rhombohedral La2NiMnO6 (space group R-3) / HSE06 / volume per atom: 11.5 Å3/atom
SrMg8Cd3S12 (space group P1) / r2SCANh / volume per atom: 24.1 Å3/atom
Sr2CeNb2N6 (space group I4/mmm) / HSE06 / volume per atom: 14.7 Å3/atom
PbY2O2 (space group I4/mmm) / r2SCAN+rVV10 / volume per atom: 20.4 Å3/atom
CaPd3O4 (space group Pm-3n) / r²SCAN / volume per atom: 11.9 Å3/atom; vs experiment: volume = 11.86 Å³/atom (diffraction)
TlSc4S6 (space group Cmcm) / r2SCAN+rVV10 / volume per atom: 20.7 Å3/atom
6H-BaFeO3 / r2SCAN+rVV10 / volume per atom: 12.3 Å3/atom; vs experiment: BaFeO3 (R3m): volume = 13.08 Å³/atom (293 K, diffraction)
BaLaCuTe3 (space group Cmcm) / r²SCAN / volume per atom: 33.9 Å3/atom; vs experiment: BaLaCuTe3 (Pnma): volume = 32.60 Å³/atom (diffraction)